Computed values

Formula	Space group	Case	Functional	Remark	Computed E_gap [eV]	measured
tetragonal KNaEuNbO5	P4/nmm	-	DFT-PBEsol	doubtful: the gap is so narrow that the bands may be crossed or inverted	0.05	-
rhombohedral Ba3Lu4O9	R3	-	DFT-HSE06	-	5.07	band gap 5.64 eV (powder, diffuse reflectance)
monoclinic PdGeSe4	P2/m	freestanding sheet, layer count 2	HSE12s	-	0.67	-
monoclinic Nb2Te	C2/m	(110) facet, film thickness 10.2 Å	HISS	-	0.00	-
orthorhombic Au3Sb	Pmmn	-	DFT (LDA)	-	0.00	-
CdTe	Pnma	(001) surface, 15.3 Å film	PBEsol+D3(BJ)	-	1.18	bulk CdTe (F-43m): band gap 1.44 eV
rhombohedral NiPSe3	R-3	freestanding sheet, 1L nanosheet	TM	not the ground state	0.21	bulk NiPSe3 (C2/m): optical gap 1.2 eV
NbIr	P21/m	-	DFT-HSE06	-	0.00	NbIr (phase not stated): band gap 0 eV (a metal, no gap)